First-principles data

## CoWP (Pnma), (010) surface, 5.6 Å film
PBE results
work function: 4.86 eV

## monoclinic VLuS6 (Pm), freestanding sheet, 1 ML
PBE+D3(BJ) results
remark: doubtful
work function: 4.66 eV

## MoPt2, (001) film, about 12 Å thick
LDA results
work function: 5.74 eV

## ZrC, (001) slab, ca. 12 Å thick
PBE results
work function: 4.07 eV

## orthorhombic SnNi3 (100) surface (Pmmn), film 4.2 angstroms in thickness
r2SCAN results
work function: 4.71 eV

## Co2NiAl (I4/mmm), (100) surface, 3.6 Å film
PBE results
work function: 4.46 eV

## 1T-NiTe2 (10-10) surface (P-3m1), film 13.3 angstroms in thickness
PBEsol results
work function: 4.70 eV
experiment: NiTe2 (P-3m1): work function = 4.5 eV (single crystal, (0001) face, 300 K, low-energy cutoff in two-photon photoemission)

## Ag2PdSn (Pmmn), (001) surface, 10.3 Å film
LDA results
work function: 4.85 eV

## cubic CoAl3 (111) surface (Pm-3m), film 10.8 angstroms in thickness
r2SCAN results
work function: 4.33 eV

## trigonal HfSTe (P3m1), freestanding sheet, 1 ML
rVV10 results
work function: 4.82 eV

## monoclinic Al3Co2 (100) surface (C2/m), film 14.8 angstroms in thickness
r2SCAN results
remark: doubtful: the cells may differ in a second way, such as a distortion that only some of them made, so their differences needn't come from the stated change
work function: 3.84 eV

## Al2CuMg, (001) slab, thickness of about 11 Å, with substitution of the outermost Al by In
r2SCAN+D4 results
work function: 4.33 eV

## Ba2N (R-3m), (11-20) surface, 9.9 Å film
PBEsol results
work function: 2.17 eV

## trigonal Ge3C (11-20) surface (P3m1), film 5.5 angstroms in thickness
LDA results
remark: doubtful
work function: 4.24 eV

## PdNi, (110) slab, around 8 Å thick, {100} surface in the parent cubic setting
r2SCAN results
work function: 4.86 eV

## Co3Pt (Pm-3m), (111) surface, 6.2 Å film
PBEsol results
work function: 5.27 eV

## KFe2As2 (I4/mmm), (101) surface, 7.1 Å film
PBEsol results
work function: 3.99 eV

## hexagonal VSi2 (0001) surface, film 10.5 angstroms in thickness
LDA results
remark: doubtful
work function: 4.37 eV
experiment: VSi2 (P6222): work function = 3.2 eV (298 K)

## rhombohedral InAg2 (11-20) surface (R3m), film 9.1 angstroms in thickness
r2SCAN results
work function: 4.11 eV

## monoclinic NiCoGeSi (100) surface (P21), film 4.6 angstroms in thickness
PBE results
work function: 4.59 eV

## L12 In3Sc (111) surface, film 7.7 angstroms in thickness
WC results
work function: 3.86 eV

## PdTe2, (10-10) slab, thickness of about 10 Å, with substitution of the outermost Te by S
PBEsol results
work function: 5.47 eV

## trigonal SiWN2 (11-20) surface (P3m1), film 5.8 angstroms in thickness
PBE results
work function: 4.75 eV

## hexagonal SnPt2Li (10-10) surface (P63/mmc), film 3.9 angstroms in thickness
r2SCAN+SOC results
work function: 4.54 eV

## MoSi2-type AlAu2 (001) surface (I4/mmm), film 4.4 angstroms in thickness
PBEsol results
work function: 4.77 eV

## trigonal Al3NiPt (11-20) surface (P3m1), film 8.3 angstroms in thickness
r2SCAN+rVV10 results
work function: 4.82 eV

## orthorhombic SrSi (100) surface (Cmcm), film 7.1 angstroms in thickness
PBE+D4 results
work function: 3.33 eV

## NiAs-type CrSb (10-10) surface, film 3.4 angstroms in thickness
r2SCAN+rVV10 results
work function: 4.92 eV

## hexagonal TaHfN2 (11-20) surface (P-6m2), film 9.1 angstroms in thickness
PBE results
work function: 4.10 eV

## CuO, (101) slab, thickness of about 8 Å, with substitution of the outermost O by Se
PBE+D4 results
work function: 4.88 eV

## Bi, (11-20) slab, ca. 12 Å thick
PBEsol results
work function: 4.30 eV

## trigonal Al3CuNi (11-20) surface (P3m1), film 4.1 angstroms in thickness
PBE results
work function: 4.55 eV